Simulation summary

Formula	Symmetry	Case	Functional	Remark	Volume [Å³ per atom]	measured
LT-ZrMo2O8	-	+2% uniaxial deformation along [001]	PET-MAD-S 1.6 (machine-learned potential)	-	18	unstrained ZrMo2O8 (Pmn21): volume 17.87 Å³/atom (diffraction)
NiSn2Pb2	Immm, #71	-	PBEsol	-	25	-
MgCd2Se2Te	Imm2, #44	-	N12	-	30	-
PtCuZn	I4mm, #107	-	r2SCAN-L	-	14	-
Ni3In	Pm-3m, #221	-2.4% uniaxial deformation along [001]	PBEsol	-	12	-
Sr4SSe3	Pmmm, #47	-	PBEsol	-	29	-
RaBa2Se3	P-3m1	-	PBEsol	doubtful: it relaxed to a cell whose proportions differ from the given one's by over 8%	36	-
Mg2In	P-62m, #189	-	PET-MAD-S 1.6 (machine-learned potential)	doubtful: it relaxed to a cell whose proportions differ from the given one's by over 8%	22	-
TiFe2Co2Au	Imm2	+2% biaxial strain in the (001) plane	PBEsol	doubtful	13	-
Nb2InC MAX phase	P6_3/mmc, #194	-	PBEsol	-	15	-
ScCu4Cd	F-43m, #216	(110) biaxial strain, ε = +1.2%	PET-MAD-S 1.6 (machine-learned potential)	-	14	-
NbRh2Cu	P4/mmm, #123	-	SevenNet-0 (machine-learned potential)	-	15	-
Cu2GeS2Te	Imm2, #44	+1% uniaxial deformation along [010]	PBEsol	-	20	-
dolomite CaMgC2O6	R-3	+0.5% uniaxial strain along [0001]	LDA	-	10	unstrained CaMgC2O6 (R-3): volume 10.67 Å³/atom (297 K, diffraction)
Ga2SbS4	I4/m, #87	-	r²SCAN	-	24	-
FeTaCSe2	P3m1, #156	-	LDA	-	15	-